Calculated properties

CdHgSSe (P3m1), (11-20) surface, 6.5 Å film | PBE | electron affinity 4.36 eV
trigonal ordered Cd0.5Zn0.5Se(11-20) surface (No. 156), slab thickness = 4.1 Å | LDA | electron affinity 3.79 eV
rhombohedral germanium selenide, two-dimensional crystal, 1 ML | PBE (remark: doubtful) | electron affinity 3.75 eV; vs measured: GeSe (Pnma): electron affinity = 4.27 eV (ionisation energy less the band gap)
trigonal CaZn2Sb2(11-20) surface (No. 164), slab thickness = 8.8 Å | PBEsol | electron affinity 3.29 eV
SnHfO3, sheet | PBE0@PBE | electron affinity 1.12 eV
orthorhombic BeZn2S2Se(010) surface (No. 44), slab thickness = 5.6 Å | revPBE+D3(BJ) | electron affinity 3.18 eV
orthorhombic lanthanum orthoantimonate(100) surface (No. 60), slab thickness = 8.1 Å | PBEsol | electron affinity 4.15 eV
Si3N4, (0001) film, about 7 Å thick, with P for the outermost N | LDA | electron affinity 4.63 eV